DFT results

Formula & Symmetry & Case & experiment & Method & Remark & Highest optical phonon frequency at Γ [cm^-1] \\
\hline
BaSrCa2P2O & I4mm & -0.5% uniaxial strain along [001] & - & HSE06 & without LO-TO splitting & 379 \\
TiCu3 & Fm-3m & on the lattice of VCu3 & - & HSE06 & without LO-TO splitting & 295 \\
Ga2Al3N3As2 & Imm2, no. 44 & - & - & PBEsol & without LO-TO splitting & 625 \\
Sb2OSe2 & C2/m & - & - & r2SCAN+D3(BJ) & doubtful; without LO-TO splitting & 594 \\
Ga7P3Bi2Sb2 & R3m, no. 160 & - & - & PET-OMAD-S (machine-learned potential) & without LO-TO splitting & 342 \\
In3AlSb3As & Cm, no. 8 & uniaxial strain ε = -0.5% along [100] & - & r2SCAN & without LO-TO splitting & 321 \\
NbRuAs & F-43m, no. 216 & - & - & HSE06 & without LO-TO splitting & 256 \\
Re3Si4 & I4/mmm & on the lattice of Mn3Si4 & - & r2SCAN & without LO-TO splitting & 566 \\
rock-salt CaO & Fm-3m & at 4 GPa & CaO (Fm-3m) at ambient pressure: highest zone-centre phonon 311 cm⁻¹ & LDA & without LO-TO splitting & 312 \\
Hf2TiN2 & R-3m, no. 166 & under +1.12% shear between [0001] and [1-100] & - & PET-OMAD-S (machine-learned potential) & without LO-TO splitting & 570 \\
Hf2TiMnAl3 & P6mm & +1% uniaxial strain along [11-20] & - & PBEsol & without LO-TO splitting & 496 \\
InGa5As6 & P31m, no. 157 & uniaxial strain ε = -1.5% along [11-20] & - & r2SCAN & without LO-TO splitting & 274 \\
L10 ZnPt & P4/mmm & - & - & r2SCAN & without LO-TO splitting & 194 \\
Na3In3SeS5 & P31m, no. 157 & P = 2 GPa & - & HSE06 & without LO-TO splitting & 294 \\
Ag3AuTeSe & R3, no. 146 & +1.6% (0001) biaxial strain & - & r2SCAN & without LO-TO splitting & 202 \\
ReNi8 & I4/mmm, no. 139 & - & - & PBEsol & without LO-TO splitting & 301 \\
BeSiP2 & Pna21, no. 33 & - & - & r2SCAN & without LO-TO splitting & 589 \\
Al3NPAs & P3m1 & at 8 GPa & - & r2SCAN & without LO-TO splitting & 733 \\
Zn3Ga2Se6 & R3, no. 146 & uniaxial strain ε = +1% along [0001] & - & r2SCAN & without LO-TO splitting & 249 \\
SrMgAl3 & I-4m2, no. 119 & - & - & HSE06 & without LO-TO splitting & 354 \\
Sc2ZrIn & P4/mmm, no. 123 & +2% equibiaxial strain in (001), other strain components zero & - & PET-OMAD-S (machine-learned potential) & doubtful: it relaxed to a cell whose proportions differ from the given one's by over 8%; without LO-TO splitting & 173 \\
Ta2WIr & Fm-3m, no. 225 & - & - & HSE06 & without LO-TO splitting & 195 \\
CaY2InO & P4/mmm & - & - & LDA & without LO-TO splitting & 417 \\
ScAlN2 & R3m & +3% biaxial strain in the (0001) plane, other dimensions held & - & r2SCAN & without LO-TO splitting & 666 \\
PH2F3 & Cmcm & at 0.5 GPa & - & rVV10 & without LO-TO splitting & 2579 \\
L12 Pt3Ag & Pm-3m, no. 221 & +1.6% (001) biaxial strain & - & r2SCAN & without LO-TO splitting & 197 \\
Al5As3Se3 & Pmm2, no. 25 & - & - & PBEsol & without LO-TO splitting & 415 \\
Ga3AlPAs3 & P3m1 & - & - & HSE06 & without LO-TO splitting & 386 \\
Ba4N2HBr & R-3m, no. 166 & +0.75% (0001) biaxial strain & - & PBEsol & without LO-TO splitting & 708 \\
InGa4AlSb6 & P3m1, no. 156 & -4.5% [11-20] uniaxial strain, lateral dimensions fixed & - & r2SCAN & without LO-TO splitting & 337 \\
InAlAsSb & P2221, no. 17 & - & - & PBEsol & without LO-TO splitting & 324 \\
La6InAgZn4 & I4/mmm, no. 139 & uniaxial strain ε = -1.2% along [001] & - & PBEsol & without LO-TO splitting & 139 \\